Computed values

Cs2NaBiCl6 (cesium sodium bismuth chloride) (Fm-3m) | DFT-PBEsol | Voigt–Reuss–Hill shear modulus 10.20 GPa | Young's modulus (Voigt–Reuss–Hill average) 26.13 GPa | c11 41.98 GPa | c12 8.77 GPa | c44 7.28 GPa
Li2HI (P4/mmm) | DFT-PBEsol | Voigt–Reuss–Hill shear modulus 16.01 GPa | Young's modulus (Voigt–Reuss–Hill average) 39.10 GPa | highest zone-center phonon frequency of the computed cell 461.2 cm-1 | isotropic Poisson ratio (VRH) 0.221 | longitudinal wave velocity of the polycrystalline aggregate 3.897 km/s | transverse acoustic velocity vT in polycrystalline form 2.332 km/s
tetragonal chromium monoboride (I4_1/amd) | PET-OMAD-S (machine-learned potential) | Voigt–Reuss–Hill shear modulus 202.1 GPa | Young's modulus (Voigt–Reuss–Hill average) 487.6 GPa | c11 502.3 GPa | c12 172.0 GPa | c13 145.6 GPa | c33 559.8 GPa
ZnHgSeTe (R3m) | PET-OMAD-S (machine-learned potential) | Voigt–Reuss–Hill shear modulus 15.87 GPa | Young's modulus (Voigt–Reuss–Hill average) 42.80 GPa | c11 67.23 GPa | c12 32.83 GPa | c13 34.55 GPa | c33 88.33 GPa
Ta2Mo3 (R-3m) | PET-OMat-S (machine-learned potential) | Voigt–Reuss–Hill shear modulus 88.59 GPa | Young's modulus (Voigt–Reuss–Hill average) 235.6 GPa | c11 344.3 GPa | c12 168.5 GPa | c13 183.0 GPa | c33 316.0 GPa
In3P2Sb (Imm2) | DFT-PBEsol | Voigt–Reuss–Hill shear modulus 27.49 GPa | Young's modulus (Voigt–Reuss–Hill average) 71.01 GPa | isotropic Poisson ratio (VRH) 0.291 | HV (empirical estimate) 4.151 GPa | longitudinal wave velocity of the polycrystalline aggregate 4.243 km/s | transverse acoustic velocity vT in polycrystalline form 2.301 km/s
CuZn2O3 (I4/mmm) | SevenNet-l3i5 (machine-learned potential) | Voigt–Reuss–Hill shear modulus 50.05 GPa | Young's modulus (Voigt–Reuss–Hill average) 137.1 GPa | c11 258.6 GPa | c12 115.6 GPa | c13 154.8 GPa | c33 212.1 GPa
WNbGeSi3 (P4mm) | PET-OMat-S (machine-learned potential) | Voigt–Reuss–Hill shear modulus 127.8 GPa | Young's modulus (Voigt–Reuss–Hill average) 309.2 GPa | c11 282.0 GPa | c12 140.2 GPa | c13 94.60 GPa | c33 376.8 GPa
wurtzite beryllium oxide, at 5 GPa | DFT-PBEsol | Voigt–Reuss–Hill shear modulus 158.1 GPa | Young's modulus (Voigt–Reuss–Hill average) 388.3 GPa | c11 462.3 GPa | c12 144.8 GPa | c13 105.2 GPa [expt.: BeO (P63mc) at ambient pressure: shear modulus = 159.2 GPa, Young's modulus = 310 GPa (ceramic, 98% BeO), C13 = 88.48 GPa (single crystal); BeO (bromellite, P63mc) at ambient pressure: C11 = 470 GPa, C12 = 126.5 GPa (single crystal)]
zinc-blende GaN (F-43m) | PET-OMAD-S (machine-learned potential) | Voigt–Reuss–Hill shear modulus 100.0 GPa | Young's modulus (Voigt–Reuss–Hill average) 253.0 GPa | c11 260.4 GPa | c12 138.8 GPa | c44 139.6 GPa | isotropic Poisson ratio (VRH) 0.265 [expt.: C11 = 285 GPa (4.7 K, picosecond acoustics); GaN (F-43m): Young's modulus = 293 GPa (film, Berkovich nanoindentation), C12 = 149 GPa (film, 515 nm, 295 K, surface Brillouin scattering), C44 = 157.7 GPa (film, 515 nm, 295 K, surface Brillouin scattering); GaN (P63mc): shear modulus = 118 GPa, Poisson's ratio = 0.18 (single crystal, 298 K)]
HfNbN (P3m1) | MACE-MPA-0 (machine-learned potential) | Voigt–Reuss–Hill shear modulus 81.95 GPa | Young's modulus (Voigt–Reuss–Hill average) 217.2 GPa | c11 379.5 GPa | c12 122.6 GPa | c13 129.0 GPa | c33 346.2 GPa
ordered Mg0.25Zn0.75Te (P-43m) | DFT-PBEsol | Voigt–Reuss–Hill shear modulus 19.44 GPa | Young's modulus (Voigt–Reuss–Hill average) 51.23 GPa | highest zone-center phonon frequency of the computed cell 267.0 cm-1 | ΔH_mix relative to ZnTe (F-43m) and MgTe (F-43m) 15.56 meV/atom | isotropic Poisson ratio (VRH) 0.318 | longitudinal wave velocity of the polycrystalline aggregate 3.747 km/s
GaBP2 (P-4m2) | PET-OMAD-S (machine-learned potential) | Voigt–Reuss–Hill shear modulus 70.62 GPa | Young's modulus (Voigt–Reuss–Hill average) 175.8 GPa | highest zone-center phonon frequency of the computed cell 662.1 cm-1 | isotropic Poisson ratio (VRH) 0.244 | longitudinal wave velocity of the polycrystalline aggregate 7.377 km/s | transverse acoustic velocity vT in polycrystalline form 4.290 km/s
antifluorite sodium sulfide (Fm-3m) | DFT-PBEsol | Voigt–Reuss–Hill shear modulus 18.30 GPa | Young's modulus (Voigt–Reuss–Hill average) 45.49 GPa | c11 55.42 GPa | c12 16.58 GPa | c44 17.58 GPa [expt.: C11 = 81.4 GPa (antifluorite), C12 = 33.4 GPa (antifluorite), C44 = 21.3 GPa (antifluorite)]
C14 SrMg2 (P63/mmc) | PET-OMAD-S (machine-learned potential) | Voigt–Reuss–Hill shear modulus 12.63 GPa | Young's modulus (Voigt–Reuss–Hill average) 32.32 GPa | c11 42.11 GPa | c12 16.99 GPa | c13 14.35 GPa | c33 44.44 GPa
alpha-cesium chloride (Pm-3m), at 4.5 GPa | PET-OMAD-S (machine-learned potential) | Voigt–Reuss–Hill shear modulus 20.37 GPa | Young's modulus (Voigt–Reuss–Hill average) 52.19 GPa | c11 61.08 GPa | c12 29.14 GPa | c44 23.96 GPa | isotropic Poisson ratio (VRH) 0.281 [expt.: CsCl (CsCl structure, Pm-3m) at ambient pressure: C44 = 8 GPa (single crystal, 298 K, adiabatic, ultrasonic); CsCl (CsCl type, Pm-3m) at ambient pressure: shear modulus = 9.91 GPa (293 K, Hill average from single-crystal constants, ultrasonic pulse); CsCl (Pm-3m) at ambient pressure: Young's modulus = 25 GPa, C12 = 9.2 GPa (single crystal, 293 K, ultrasonic); CsCl (cubic, Pm-3m) at ambient pressure: C11 = 36.6 GPa (single crystal, 298 K), Poisson's ratio = 0.27 (polycrystal, 293 K)]
Pd (Fm-3m), at 2 GPa | PET-OMAD-S (machine-learned potential) | Voigt–Reuss–Hill shear modulus 35.32 GPa | Young's modulus (Voigt–Reuss–Hill average) 100.5 GPa | c11 230.6 GPa | c12 206.6 GPa | c44 69.86 GPa | isotropic Poisson ratio (VRH) 0.422 [expt.: Pd (Fm-3m) at ambient pressure: Young's modulus = 121 GPa (isotropic mean value), C11 = 227 GPa (single crystal), C44 = 71.73 GPa (single crystal, 300 K), Poisson's ratio = 0.393 (polycrystal, static optical interferometry); Pd (fcc, Fm-3m) at ambient pressure: shear modulus = 48 GPa (293 K), C12 = 176.04 GPa (single crystal, 300 K, adiabatic)]
NaInO2 (R-3m) | DFT-PBEsol | Voigt–Reuss–Hill shear modulus 58.74 GPa | Young's modulus (Voigt–Reuss–Hill average) 147.3 GPa | c11 222.9 GPa | c12 76.12 GPa | c13 45.08 GPa
VTaNbC3 (I4mm) | PET-OMAD-S (machine-learned potential) | Voigt–Reuss–Hill shear modulus 163.8 GPa | Young's modulus (Voigt–Reuss–Hill average) 412.8 GPa | c11 521.8 GPa | c12 234.9 GPa | c13 138.1 GPa | c33 525.4 GPa
rock-salt sodium chloride | DFT (LDA) | Voigt–Reuss–Hill shear modulus 17.76 GPa | Young's modulus (Voigt–Reuss–Hill average) 45.01 GPa | c11 70.65 GPa | c12 13.05 GPa | c44 12.71 GPa | isotropic Poisson ratio (VRH) 0.267 [expt.: shear modulus = 14.5 GPa (rock salt, 300 K, Hill average of measured single-crystal elastic constants, Brillouin scattering), Young's modulus = 39.96 GPa, C11 = 49 GPa (rock-salt, 298 K), C12 = 12.3 GPa (adiabatic), C44 = 12.8 GPa (293 K), Poisson's ratio = 0.25 (298 K)]
alpha-GeTe (R3m), +3% biaxial strain in the (11-20) plane | DFT-PBEsol | Voigt–Reuss–Hill shear modulus 24.95 GPa | Young's modulus (Voigt–Reuss–Hill average) 59.65 GPa | strain energy Es 12.94 meV/atom | mean in-plane stress σ∥ (positive = tensile) 2.407 GPa | isotropic Poisson ratio (VRH) 0.196 | longitudinal wave velocity of the polycrystalline aggregate 3.296 km/s [expt.: unstrained GeTe (R3m): shear modulus = 23.4 GPa (ultrasonic pulse-echo time of flight), Young's modulus = 50.9 GPa (resonant ultrasound spectroscopy at room temperature), Poisson's ratio = 0.27 (resonant ultrasound spectroscopy at room temperature), longitudinal speed of sound = 2.98 km/s (polycrystal, 300 K, resonant ultrasound)]
ordered Mg0.5Zn0.5O (P-6m2), +1% uniaxial strain along [1-100] | DFT-PBEsol | Voigt–Reuss–Hill shear modulus 51.90 GPa | Young's modulus (Voigt–Reuss–Hill average) 138.8 GPa | strain energy Es 0.267 meV/atom | σ_uniaxial (tensile > 0) 0.976 GPa | isotropic Poisson ratio (VRH) 0.338
NbVN2 (P-6m2) | PET-OMAD-S (machine-learned potential) | Voigt–Reuss–Hill shear modulus 210.2 GPa | Young's modulus (Voigt–Reuss–Hill average) 512.7 GPa | c11 554.0 GPa | c12 158.7 GPa | c13 150.3 GPa | c33 734.9 GPa
GeSi3 (Fmm2), +1% uniaxial strain along [100] | DFT-PBEsol | Voigt–Reuss–Hill shear modulus 41.11 GPa | Young's modulus (Voigt–Reuss–Hill average) 104.8 GPa | strain energy Es 1.040 meV/atom | σ_uniaxial (tensile > 0) 1.479 GPa | isotropic Poisson ratio (VRH) 0.274 | longitudinal wave velocity of the polycrystalline aggregate 6.666 km/s
ZrHfCN (P4/mmm) | PET-OMat-S (machine-learned potential) | Voigt–Reuss–Hill shear modulus 166.2 GPa | Young's modulus (Voigt–Reuss–Hill average) 404.4 GPa | c11 449.8 GPa | c12 156.0 GPa | c13 103.8 GPa | c33 512.2 GPa
KH (Fm-3m) | DFT-PBE | Voigt–Reuss–Hill shear modulus 10.61 GPa | Young's modulus (Voigt–Reuss–Hill average) 25.36 GPa | c11 28.56 GPa | c12 6.47 GPa | c44 10.33 GPa | isotropic Poisson ratio (VRH) 0.195
NbN (niobium nitride) (I4_1md) | PET-OMAD-S (machine-learned potential) | Voigt–Reuss–Hill shear modulus 184.1 GPa | Young's modulus (Voigt–Reuss–Hill average) 457.0 GPa | c11 582.4 GPa | c12 171.3 GPa | c13 152.3 GPa | c33 534.5 GPa [expt.: NbN (hexagonal): Young's modulus = 480 GPa; NbN (phase not stated): shear modulus = 156 GPa (isotropic average)]
ordered Cd0.5Zn0.5Se (R3m) | DFT-PBEsol | Voigt–Reuss–Hill shear modulus 20.25 GPa | Young's modulus (Voigt–Reuss–Hill average) 54.28 GPa | c11 86.03 GPa | c12 40.89 GPa | c13 38.62 GPa
rock-salt potassium bromide (Fm-3m), at 6 GPa | DFT-PBEsol | Voigt–Reuss–Hill shear modulus 11.45 GPa | Young's modulus (Voigt–Reuss–Hill average) 31.50 GPa | c11 104.3 GPa | c12 10.92 GPa | c44 1.91 GPa [expt.: KBr (Fm-3m) at ambient pressure: C12 = 5.6 GPa (single crystal, 298 K, adiabatic); KBr (NaCl structure, Fm-3m) at ambient pressure: C44 = 5.07 GPa (single crystal, 298 K, adiabatic, ultrasonic); KBr (cubic, Fm-3m) at ambient pressure: Young's modulus = 26.9 GPa (single crystal), C11 = 34.68 GPa (single crystal, 298 K); KBr (rocksalt, Fm-3m) at ambient pressure: shear modulus = 7.2 GPa]
Ti3WAl2C2 (P3m1) | PET-MAD-S 1.6 (machine-learned potential) | Voigt–Reuss–Hill shear modulus 116.7 GPa | Young's modulus (Voigt–Reuss–Hill average) 277.0 GPa | c11 291.6 GPa | c12 58.56 GPa | c13 87.20 GPa | c33 280.0 GPa
α-NiS (P63/mmc) | PET-OMAD-S (machine-learned potential) | Voigt–Reuss–Hill shear modulus 19.55 GPa | Young's modulus (Voigt–Reuss–Hill average) 56.13 GPa | c11 183.5 GPa | c12 128.3 GPa | c13 121.6 GPa | c33 197.0 GPa
ordered In0.5Ga0.5N (R3m), +1.5% uniaxial strain along [0001] | DFT-PBEsol | Voigt–Reuss–Hill shear modulus 70.72 GPa | Young's modulus (Voigt–Reuss–Hill average) 183.2 GPa | c11 259.4 GPa | c12 97.42 GPa | c13 79.50 GPa | c33 315.2 GPa